First-principles data

1. BaAsF in Cmcm, +2% biaxial strain in the (001) plane, other dimensions held: LDA (remark: doubtful) density of electronic states g(E) within roughly 0.2 eV on either side of the Fermi level 0.175 states/eV per atom
2. Cs2ZnCl4 in I4/mmm: BEEF-vdW G_Hill 6.27 GPa, E_VRH 16.43 GPa, elastic stiffness coefficient c11 21.96 GPa, elastic stiffness coefficient c12 7.20 GPa, elastic stiffness coefficient c13 10.82 GPa
3. MgSiO3 post-perovskite in Cmcm, +1.12% shear strain between [010] and [100]: GGA-PBEsol (remark: without LO-TO splitting) maximum zone-center phonon frequency (no LO-TO splitting) 803 1/cm; vs lab value: unstrained MgSiO3 (R-3): highest zone-centre phonon = 802 cm⁻¹ (powder, 293 K, Raman spectroscopy)
4. TaSi2 in Cmcm, on the lattice of HfSi2: GGA-PBEsol (remark: without LO-TO splitting) maximum zone-center phonon frequency (no LO-TO splitting) 381 1/cm
5. hexagonal MgSn5 in P-62m, no. 189, +1.5% strain applied along the [0001] axis: r²SCAN average volume per atom 26.1 Å³/atom
6. orthorhombic PtRh3 in Pmm2, no. 25: HSE density of electronic states g(E) within roughly 0.2 eV on either side of the Fermi level 1.367 states/eV per atom, ⟨v_F⟩ 3.778 10⁵ m/s
7. NaLiZnSe2 in Cm: AFQMC E_coh per atom 3.060 eV/atom
8. half-Heusler BiHfIr: N12 G_Hill 64.53 GPa, E_VRH 169.0 GPa, elastic stiffness coefficient c11 238.0 GPa, elastic stiffness coefficient c12 103.1 GPa, elastic stiffness coefficient c44 62.65 GPa, Hill-averaged Poisson ratio 0.310
9. rhombohedral I2KTl in R3m, no. 160, +3% strain applied along the [11-20] axis: HSE average volume per atom 46.1 Å³/atom
10. orthorhombic BIn3P4 in Pmm2, no. 25, with the lattice vectors of Ga3BP4: HISS+SOC calculated band gap 0.97 eV
11. monoclinic BaO7Si2Zr in C2, no. 5: PBE0 calculated smallest direct gap 7.051 eV
12. tetragonal CGe2Mo2Sn in I-4m2, no. 119: r²SCAN min. optical phonon freq. at Γ (imag. as negative) 27.80 1/cm
13. monoclinic Ba2CuNiO4 in C2/m, no. 12, under biaxial strain of -3% in the (001) plane: evGW0@r2SCAN calculated band gap 2.17 eV
14. Ti4TaAg3Al2 in P4mm, on the lattice of Ti4TaRu3Al2: r²SCAN total magnetic moment per atom 0.20 Bohr magnetons per atom
15. orthorhombic AlSe4W in Cmmm, no. 65: HSE average volume per atom 22.4 Å³/atom
16. NaAlSe2 in I-42d: PET-OMAD-S (machine-learned potential) average volume per atom 25.8 Å³/atom; vs lab value: NaAlSe2 (C2/c): volume = 24.88 Å³/atom (diffraction)
17. orthorhombic Al2GaP2Sb in Imm2, no. 44: GGA-PBEsol K_0 73 GPa
18. Eu2Ag2Al in Immm: GGA-PBEsol formation energy from the elements -0.34 eV/atom
19. monoclinic I3InSn in C2/m, no. 12: GGA-PBEsol harmonic mean of the directional hole effective masses 0.383 m_e, G_Hill 6.93 GPa, E_VRH 17.54 GPa, Hill-averaged Poisson ratio 0.267, polycrystalline longitudinal sound velocity 2.038 km s⁻¹, polycrystalline shear wave velocity 1.150 km s⁻¹
20. orthorhombic RuSi2Zr2 in Immm, no. 71, +1% uniaxial deformation along [001], cell otherwise fixed: HSE calculated band gap 0.00 eV
21. monoclinic strontium metavanadate in C2/m, no. 12, P = 2 GPa: GGA-PBEsol (remark: without LO-TO splitting) maximum zone-center phonon frequency (no LO-TO splitting) 905 1/cm
22. solid hydrogen peroxide (HO) in P41212, +2.4% biaxial strain in the (110) plane, other dimensions held: HSE06+D3 calculated band gap 7.28 eV
23. Nowotny–Juza lithium zinc phosphide, under biaxial strain of -1% in the (111) plane: SevenNet-l3i5 (machine-learned potential) average volume per atom 15.7 Å³/atom; vs lab value: unstrained LiZnP (F-43m): volume = 16.08 Å³/atom (diffraction)
24. cubic AlNiP in F-43m, no. 216: PBEsol+DMFT calculated band gap 0.00 eV